[AM05] delta′-NNb, started as P63/mmc: density of states at the Fermi level = 0.202 states/eV per atom, mean Fermi velocity = 4.661 10⁵ m/s
[r2SCAN+D3(BJ)] Cl2F2Ti (Cmmm), -0.5% biaxial strain in the (010) plane: volume = 22.3 Å³/atom
[GGA-PBEsol] BaO6Ti3 (P4/mmm): formation energy = -2.77 eV/atom
[GGA-PBEsol] BaSrTi2O6 (P4/mmm), +2.4% biaxial strain in the (100) plane, other dimensions held: energy relative to the unstrained cell = 16.91 meV/atom, mean in-plane stress, positive in tension = 9.076 GPa
[PBE0] Pb3Sn3S5Se (Cm): calculated smallest direct gap = 0.664 eV
[HSE] CdHfO3 (Cm): calculated band gap = 3.56 eV
[HSE03] GaN4Sc3 (C2/m), on the lattice of Sc3InN4: calculated band gap = 1.51 eV
[GGA-PBEsol] γ-CuTi, at 10 GPa: volume = 13.0 Å³/atom; vs experiment: CuTi (P4/nmm) at ambient pressure: volume 14.22 Å³/atom (diffraction)
[GGA-PBE] LaLuAl2O6 (P4/mmm), at 4.5 GPa: change in volume = -2.153 %
[PET-OMAD-S+D3(BJ) (machine-learned potential)] As4BrClI2Se4, sheet, +0.75% uniaxial strain along a shortest lattice vector: energy relative to the unstrained cell = 0.257 meV/atom, uniaxial stress, positive in tension = 0.367 N/m
[RPBE] Bi2BrCl4I, sheet, +1% biaxial strain in its plane: hole mass (harmonic mean over directions) = 3.006 m_e
[GGA-PBE] A15 AuZr3 (Pm-3n), +2% biaxial strain in the (110) plane, other dimensions held: density of states within about 0.2 eV of the Fermi level = 1.123 states/eV per atom, energy relative to the unstrained cell = 13.21 meV/atom, mean in-plane stress, positive in tension = 4.810 GPa
[DFT-LDA] SrHgPBr (Pmm2) (remark: doubtful: it includes the strain energy of another functional's geometry): formation energy = -0.96 eV/atom
[GGA-PBEsol] Heusler-type Mn3Si (remark: doubtful): net magnetic moment = 0.27 μB/atom
[GGA-PBEsol] CrN2Zr (P4/mmm): lowest optical phonon at the zone centre (negative if imaginary) = 158.9 cm⁻¹
[rSCAN] Sn (Pm-3m): density of states within about 0.2 eV of the Fermi level = 0.550 states/eV per atom
[MEAM (force field)] Fe3Mn (Pmm2) (remark: without LO-TO splitting): highest zone-center phonon frequency = 253 cm-1
[PET-OMat-S (machine-learned potential)] CuLiNa2S2 (P-6m2): bulk modulus = 40 GPa
[r²SCAN] GePtSiTi (Pmc21), +4.5% biaxial strain in the (001) plane, other dimensions held: mean distance to the nearest neighbour = 2.539 Å, shortest distance from Pt to its first shell of neighbours = 2.443 Å
[DFT-LDA] AgAlCo (F-43m) (remark: not the ground state): density of states within about 0.2 eV of the Fermi level = 1.928 states/eV per atom, mean Fermi velocity = 1.682 10⁵ m/s, spin polarisation near the Fermi level = -75.07 %, largest spin moment on one atom = 1.438 μB
[RPBE] Ti2N2FBr, sheet, +1% biaxial strain in its plane: calculated smallest direct gap = 0.610 eV
[rigid-ion Morse (force field)] Ca5O6Zn (P-6m2), +3% biaxial strain in the (0001) plane: volume = 16.8 Å³/atom
[PET-OMAD-S (machine-learned potential)] CSi7 (P-43m): volume = 17.2 Å³/atom
[GGA-PBE] Lu2MgO4 (I4/mmm), at 6 GPa: volume = 11.5 Å³/atom